First-principles data

Within rev-vdW-DF2, ordered ReS1.5Te0.5 (space group Pm) is found to have an average volume per atom of 20 Å3/atom.

tin diselenide (space group R-3m) (P = 6 GPa) was studied in r2SCAN+rVV10 (remark: without LO-TO splitting), where its maximum zone-center phonon frequency (no LO-TO splitting) equals 263 1/cm.

Within DFT (r2SCAN), ordered SrCaMgAs0.5P1.5 (space group Cm) is found to have an average electron effective mass of 0.36 m_e.

ordered Sc2Te0.5Se2.5 (space group C2) was studied in DFT (PBEsol) (remark: doubtful), where its ⟨ε∞⟩ equals 11.81 and its mean long-wavelength refractive index equals 3.436.

Within hybrid DFT (HSE06), ordered In0.4Ga0.6As0.8Sb0.2 (space group Cm) is found to have an average electron effective mass of 0.04 m_e.

CaLaRuNi (space group Amm2) was studied in PET-OMat-S (machine-learned potential), where its B0 equals 48 GPa.

Within hybrid DFT (HSE06), RbAuH2 (space group R-3m) is found to have a volumetric mass density of 4.530 g/cm^3, an average nearest-neighbor distance of 1.968 Å, a cell parameter a of 4.833 Å, a c of 15.47 Å and a ⟨dNN⟩ (Rb site, 6-fold coordination) of 2.943 Å.

Within GW (G₀W₀@r2SCAN), Ag2Bi2SeSF4 (space group Amm2) is found to have a calculated E_gap of 3.4 eV.

Within MACE-MPA-0 (machine-learned potential), CsMg4P3 (space group P4/mmm) is found to have a softest optical mode frequency at q = 0 (negative if unstable) of 40.40 1/cm.

Within DD-RSH-CAM+SOC, barium hexafluorostannate (space group R-3m) (uniaxial [11-20] strain of -1%) is found to have a calculated E_gap of 11.9 eV.

Within PET-OMat-S+D3(BJ) (machine-learned potential), InAl6P7 (space group R3m) is found to have a formation energy per atom of -0.5 eV/atom.

Cd6SeS3Te2 (space group C2) was studied in Stillinger-Weber (force field), where its S-wave velocity of the polycrystalline material equals 2.303 km/s and its ΘD (elastic) equals 250.8 K.

Dion–Jacobson phase CsSr2Nb3O10 was studied in SevenNet-l3i5 (machine-learned potential), where its average volume per atom equals 16 Å3/atom. In experiments on CsSr2Nb3O10 (P4/mmm), the volume is 14.71 Å³/atom (diffraction).

Within optPBE-vdW, KHBr2 (space group R-3m) is found to have a formation energy per atom of -1.2 eV/atom.

HfCo2In (space group Immm) was studied in PBEsol+DMFT, where its calculated E_gap equals 0.0 eV.

Ba2CdO3 (space group Immm) was studied in hybrid DFT (HSE06), where its calculated E_gap equals 1.8 eV.

Within DFT (PBEsol), D022-TiGa3 is found to have an average volume per atom of 15 Å3/atom. Experiment gives it a volume of 15.67 Å³/atom (diffraction).

Within DFT (PBEsol), ScCuSi (space group P-62m) is found to have an average volume per atom of 15 Å3/atom.

AgIn3As2S2 (space group P-4m2) (P = 3 GPa) was studied in DFT (r2SCAN), where its softest optical mode frequency at q = 0 (negative if unstable) equals 25.57 1/cm.

Within AM05, ordered In0.75Ga0.25Sb0.5As1.5 (space group P3m1) (remark: doubtful: it includes the strain energy of another functional's geometry) is found to have a formation energy per atom of 0.0 eV/atom.

Within DFT (PBEsol), Ti2GaB3 (space group Imm2) is found to have a formation energy per atom of -0.6 eV/atom.

Within r2SCAN+D3(BJ), NbS2F2 (space group P-1) (P = 2 GPa) is found to have a first-shell Nb bond distance (max.) of 2.135 Å and a volumetric change of -5.067 %.

Within DFT-LDA, Ca4BiS2I (space group I4/mmm) (remark: without LO-TO splitting) is found to have a maximum zone-center phonon frequency (no LO-TO splitting) of 246 1/cm.

KTaAs2 (space group I-42d) (+1.6% biaxial strain parallel to (001)) was studied in PET-OMat-S (machine-learned potential) (remark: without LO-TO splitting), where its maximum zone-center phonon frequency (no LO-TO splitting) equals 284 1/cm.